DFT results

Task: estimate the r2SCAN result for Li2CrO4 (Cmcm).
Answer: volume 10.7 Å³ per atom
Experiment gives Li2CrO4 (R-3) a volume of 12.68 Å³/atom (diffraction).

Task: estimate the PBE result for InGa3N4 (P-4m2) (+2.4% biaxial strain in the (001) plane).
Answer: calculated smallest direct gap 0.939 eV
In experiments on InGa3N4 (alloy, P63mc), the band gap is 2.55 eV (film, 105 nm, 295 K, optical transmission).

Q: What does MACE-MPA-0 (machine-learned potential) give for PbHgTi4C2 (P-6m2, hexagonal) (under biaxial strain of +0.5% in the (11-20) plane)?
A: The energy relative to the unstrained cell is 0.611 meV/atom and the mean in-plane stress, positive in tension is 1.272 GPa.

Q: What does PBE give for ordered Sn0.2Si0.8C (P3m1, trigonal) (under uniaxial strain of +2% in the [0001] direction)?
A: The volume is 11.8 Å³ per atom.

Q: What does PBEsol give for Ti2Cr2AgCuS8 (Imm2, orthorhombic) (under uniaxial strain of +2% in the [100] direction)?
A: The net moment is 0.43 μB per atom.

Q: What does r2SCAN give for WMoPt2 (Pm) (+1.5% uniaxial strain along [001])?
A: The longest distance from W to its first shell of neighbours is 2.932 Å and the mean transverse strain is -0.457 %.

Task: estimate the LAK result for ordered CrW0.5Mo0.5N2 (Cm, monoclinic) (remark: doubtful: the cells may differ in a second way, such as a distortion that only some of them made, so their differences needn't come from the stated change).
Answer: density of states within about 0.2 eV of the Fermi level 0.515 states/eV per atom

Task: estimate the r2SCAN+SOC result for Hf2Li (I4/mmm).
Answer: energy of formation 0.17 eV per atom

Task: estimate the vdW-DF-C09 result for Fe2Ba2OS2F2 (I4/mmm, tetragonal).
Answer: net moment 0.85 μB per atom

Task: estimate the LDA result for Al2GaAs3 (I-4m2) (+3% biaxial strain in the (110) plane, other dimensions held).
Answer: lowest optical phonon at the zone centre (negative if imaginary) 81.97 cm⁻¹

Task: estimate the PBEsol result for Co2MoVSi2 (Pmn2_1, orthorhombic) (under biaxial strain of +0.75% in the (001) plane).
Answer: calculated band gap 0.00 eV

Task: estimate the MACE-MPA-0 (machine-learned potential) result for Ta2LaCs2O8 (P4/mmm, tetragonal) (under uniaxial strain of +1.6% in the [100] direction).
Answer: energy relative to the unstrained cell 2.174 meV/atom and uniaxial stress, positive in tension 2.405 GPa

Task: estimate the SevenNet-l3i5 (machine-learned potential) result for Cs (Im-3m) (+3% biaxial strain in the (111) plane) (remark: doubtful: the result may have an error that comes from the set-up or the analysis).
Answer: energy relative to the unstrained cell 0.000 meV/atom and mean in-plane stress, positive in tension 0.000 GPa

Q: What does PBE give for WTiLi2O6 (R3, rhombohedral) (under uniaxial strain of -1.2% in the [0001] direction)?
A: The mean transverse strain is 0.291 %.

Task: estimate the r2SCAN result for WTi2Ge6 (C222, orthorhombic).
Answer: energy of formation -0.23 eV per atom

Q: What does PBE+D3(BJ) give for PtSTe (P-6m2, hexagonal)?
A: The density of states at the Fermi level is 0.587 states/eV per atom.

Q: What does r2SCAN give for SnZnLi2S4 (I-42m, tetragonal) (under uniaxial strain of -0.75% in the [100] direction)?
A: The calculated band gap is 2.28 eV.
When unstrained SnZnLi2S4 (phase not stated) is measured, the band gap is 2.87 eV.

Q: What does PBE give for V2PbBaSe6 (P-6m2, hexagonal)?
A: The density of states within about 0.2 eV of the Fermi level is 0.784 states/eV per atom, the spin polarisation near the Fermi level is 72.86 % and the largest spin moment on one atom is 1.077 μB.

Q: What does r2SCAN give for Sn2PbBaO6 (Cm, monoclinic)?
A: The volume is 14.0 Å³ per atom.

Q: What does LDA give for NiRu2 (Fm-3m, cubic) (at the lattice parameters of Fe2Ni)?
A: The density of states within about 0.2 eV of the Fermi level is 1.451 states/eV per atom, the mean Fermi velocity is 3.865 10⁵ m/s and the largest spin moment on one atom is 0.000 μB.

Task: estimate the r2SCAN result for In5GaN6 (P3m1).
Answer: volume 14.9 Å³ per atom

Q: What does r2SCAN give for SnSi5C6 (P3m1, trigonal)?
A: The volume is 11.2 Å³ per atom.

Task: estimate the PBE result for vanadium nitride (P4/nmm, tetragonal) (at 2 GPa).
Answer: lattice constant a 2.872 Å, lattice constant c 4.217 Å, density 6.200 g/cm³, mean distance to the nearest neighbour 2.040 Å, shortest distance from N to its first shell of neighbours 2.040 Å and longest distance from N to its first shell of neighbours 2.166 Å
When VN (Fm-3m) at ambient pressure is measured, the density is 6.1 g/cm³ (300 K).

Q: What does PBE give for CoRh (R-3m, rhombohedral) (+3% (0001) biaxial strain, out-of-plane dimension fixed)?
A: The calculated band gap is 0.00 eV.

Task: estimate the CHGNet 0.3.0 (machine-learned potential) result for 2H delafossite copper aluminum oxide.
Answer: volume 10.2 Å³ per atom
In the lab, it shows a volume of 9.99 Å³/atom (diffraction).

Task: estimate the PBEsol result for alpha-calcium pentafluoroaluminate (shear strain of +4.5% between the [001] and [010] directions).
Answer: calculated smallest direct gap 7.021 eV

Task: estimate the PBE+D3(BJ) result for an ultrathin sheet of ordered W0.25Mo0.75Se0.25Te1.75 (remark: doubtful).
Answer: work function 4.44 eV

Q: What does GFN1-xTB (tight binding) give for ordered GaP0.375As0.375Sb0.25 (Pm, monoclinic)?
A: The shear modulus (Hill average) is 29.42 GPa, the Young's modulus (Hill average) is 75.99 GPa, the Poisson's ratio (Hill average) is 0.292, the Vickers hardness (empirical estimate) is 4.442 GPa, the longitudinal speed of sound in a polycrystal is 4.601 km/s and the transverse speed of sound in a polycrystal is 2.495 km/s.

Task: estimate the revPBE result for ordered LiCaSb0.5As0.5 (Pmm2, orthorhombic).
Answer: density of states within about 0.2 eV of the Fermi level 0.175 states/eV per atom

Task: estimate the MEAM (force field) result for MnFe4 (I4/mmm, tetragonal).
Answer: bulk modulus 163 GPa

Task: estimate the LDA (VWN) result for hexagonal boron nitride (under biaxial strain of -1.2% in the (0001) plane) (remark: doubtful).
Answer: hole mass (harmonic mean over directions) 0.887 m_e

Q: What does PBE+U give for Mn3AgO2F6 (P2_1/c, monoclinic)?
A: The lattice constant a is 5.909 Å, the lattice constant b is 5.102 Å, the lattice constant c is 10.50 Å and the β of the conventional cell is 97.80 °.